Simulation summary

According to phonons alone in r2SCAN, at 300 K, Ho2IrCu in P2_1/m has an electron mean free path λ at room temperature (r2SCAN) of 4.4 nm. At the r2SCAN meta-GGA level, Mn2CoAl in Fm-3m shows an enthalpy of formation of -0.32 eV atom⁻¹. According to r2SCAN meta-GGA, SrZn2P2 in P-3m1 has a lattice thermal conductivity κ_a at room temperature from r2SCAN BTE calculations of 8.91 W/m·K, a BTE-calculated b-direction phonon thermal conductivity κ_ph at room temperature in r2SCAN of 8.91 W/m·K, a c-axis lattice thermal conductivity at room temperature from the Boltzmann transport equation with r2SCAN of 5.94 W/m·K, a phonon mean-free-path at a normalised accumulated thermal conductivity of 0.5 at room temperature (Peierls–Boltzmann equation, r²SCAN) of 52.1 nm, an isotopically pure average lattice thermal conductivity at room temperature (r2SCAN, BTE) of 8.33 W/m·K and a 4-phonon to total scattering rate ratio for heat-carrying modes (phonon BTE, r2SCAN, 300 K) of 11.4 %. According to Boltzmann equation in r2SCAN, BaSnI4 in P2/c has a mean ratio of phonon line width to phonon frequency at room temperature (DFT-BTE, r2SCAN) of 8.35 %. According to r2SCAN, from the optical spectrum, titanium diantimonide (TiSb2) in I4/mcm has a plasma frequency of the Drude term of 1.64 eV. At the HSE06 hybrid DFT level, wurtzite gallium monoarsenide shows a volume of 22.9 Å3/atom. In the lab, GaAs (F-43m) shows a volume of 22.59 Å³/atom (diffraction). According to r2SCAN+rVV10, ZrGe2O6 (11-20) in P-31m has a surface energy per unit area of 1.65 J/m2. According to DFT (PBEsol), Ti3Pd2 in P4/mmm has an enthalpy of formation of -0.45 eV atom⁻¹. According to strained cells' levels (r2SCAN, without spin-orbit coupling), rock salt magnesium monosulfide has a deformation potential Ξ of the conduction band of 2.8 eV. According to r2SCAN meta-GGA, La3Mg4Si4 in Immm (remark: the magnetic order is undecided) has a magnetic moment of 0.03 Bohr magnetons per atom. According to HSE06 hybrid DFT, PKU-5 (Al4B6O15) (temperature: 300) has a lattice thermal cond. κ_latt ∥ c (T = 300 K, HSE06, Boltzmann eq.) of 22.70 W/m·K. At the HSE06 hybrid DFT level, La3Zn3Ge2SbO14 in P321 shows a volume of 13.7 Å3/atom. In experiments on La3Zn3Ge2SbO14 (C2), the volume is 13.53 Å³/atom (diffraction). According to r2SCAN meta-GGA, ScAg2In4 in I4/mmm has a magnetic moment of 0.00 Bohr magnetons per atom. According to HSE06 hybrid DFT, monocalcium silicate (CaSiO3) in Imma has a theoretical minimum direct energy gap of 5.99 eV. At the r2SCAN meta-GGA level, Fe3Ir5 in Cmmm shows an enthalpy of formation of -0.12 eV atom⁻¹. According to r2SCAN meta-GGA, Mg2SiO4 in Fd-3m has a bulk modulus K of 192 GPa. Measurements on Mg2SiO4 (Fd-3m) find a bulk modulus of 182 GPa (ringwoodite, isothermal, high-pressure XRD). According to r2SCAN meta-GGA, Ca3Ni4Sn4 in Immm has a shear elastic modulus of 31 GPa and a Young modulus of 81 GPa. At the isotropic Eliashberg theory in r2SCAN level, CaIn in Pm-3m (spin-orbit: if heavy) shows a superconducting transition temperature from isotropic Eliashberg theory of 0.7 K. At the r2SCAN+U+rVV10 level, K2Cu3Ge5O14 in P-1 (remark: without scattering by spins) shows a lattice thermal conductivity along the a axis at room temperature from the Boltzmann transport equation with r2SCAN+U of 2.07 W/m·K, a lattice thermal conductivity along the b axis at room temperature (BTE, r2SCAN+U) of 2.29 W/m·K, a c-axis lattice thermal conductivity at room temperature from the Boltzmann transport equation with r2SCAN+U of 2.21 W/m·K, a directionally averaged isotopically pure lattice thermal conductivity κ_lat at room temperature from the Boltzmann transport equation with r²SCAN+U of 2.43 W/m·K and a phonon thermal conductivity at room temperature in the direction of best heat conduction, from r2SCAN+U with van der Waals interactions of 3.32 W/m·K. At the HSE06 hybrid DFT level, Ba4Mo3O10 in I4/mmm shows a theoretical band gap E_g of 0.00 eV. According to r2SCAN meta-GGA, Y3CoO6 in R-3 (temperature: 300, grain: 20) has a κ_L along the highest-κ direction at room temperature (r2SCAN, BTE) of 12.83 W/m·K, an isotopically pure average lattice thermal conductivity at room temperature (r2SCAN, BTE) of 11.65 W/m·K, a 4-phonon to total scattering rate ratio for heat-carrying modes (phonon BTE, r2SCAN, 300 K) of 1.9 %, a phonon mean-free-path at a normalised accumulated thermal conductivity of 0.5 at room temperature (Peierls–Boltzmann equation, r²SCAN) of 111.5 nm, a lattice thermal conductivity κ_a at room temperature from r2SCAN BTE calculations of 12.83 W/m·K and a BTE-calculated b-direction phonon thermal conductivity κ_ph at room temperature in r2SCAN of 12.83 W/m·K. According to DFT (PBEsol), Ti3Nb2Mo in P21/m has a phonon contribution to the resistivity at room temperature along the best-conducting axis of 48.07 μΩ cm, a maximum-to-minimum directional resistivity ratio of 1.73, a resistivity due to phonon scattering at 77 K, calculated with Ziman's formula of 10.17 μΩ cm, a temperature coefficient of the phonon-limited resistivity at room temperature of 0.362 % per K, an electron momentum relaxation time at room temperature (Drude model) of 5.2 fs and a plasma frequency (PBEsol) of 3.77 eV. According to harmonic phonons in HSE06 (as a correction to r2SCAN's), K5AgO2S in P4/mmm has a lowest zone-center optical phonon frequency (HSE06, imaginary shown as negative) of 55 cm^-1, a maximum HSE06 phonon frequency at Γ (no NAC) of 537 cm^-1, a lowest phonon frequency at cell-doubling wavevectors (HSE06, negative if imaginary) of -15 cm^-1, a frequency of the most unstable phonon mode in HSE06 (negative, or 0 if all modes are stable) of -15 cm^-1 and a highest HSE06 phonon frequency of 593 cm^-1. At the r2SCAN+rVV10 level, CsAgZrTe3 in Cmc2_1 shows a volume of 33.4 Å3/atom. At the Boltzmann equation in PET-MAD, on a structure that the potential relaxed and DFT didn't level, HgSnAs2 in I-42d (temperature: 300, grain: 20) (remark: without scattering by electrons) shows a κ_L along b at room temperature (BTE, MLIP) of 2.69 W/m·K, a c-axis phonon thermal conductivity κ_ph at room temperature (Boltzmann transport equation, MLFF) of 2.69 W/m·K and an average lattice thermal conductivity at room temperature for a grain size of 20 nm (BTE, machine-learning potential) of 0.83 W/m·K. According to Boltzmann equation in r2SCAN+U, Cs3VF8 in P6_3mc has a mean relative phonon linewidth at room temperature (BTE, r2SCAN+U) of 30.31 %. At the r2SCAN meta-GGA level, Y2SiSe in I4_1/amd shows a bulk modulus K of 73 GPa. At the HSE06 hybrid DFT level, BaTe3 in P-421m shows a theoretical minimum direct energy gap of 1.60 eV. According to r2SCAN meta-GGA, cadmium metaarsenate (CdAs2O6) in P-31m has a volume of 11.1 Å3/atom. As measured, it has a volume of 10.91 Å³/atom (293 K, diffraction). According to strained cells' stresses (r2SCAN+rVV10), Bi2SeS2 in Pnma (temperature: 600, bands: hse06, carriers: electrons, doping: 19) has an AMSET input longitudinal modulus of 52 GPa. According to r2SCAN+rVV10, Sc6Sb5Te in C2/m has a magnetic moment of 0.00 Bohr magnetons per atom. At the r2SCAN+rVV10 level, Ho3GaS6 in Cmc2_1 shows a volume of 22.2 Å3/atom.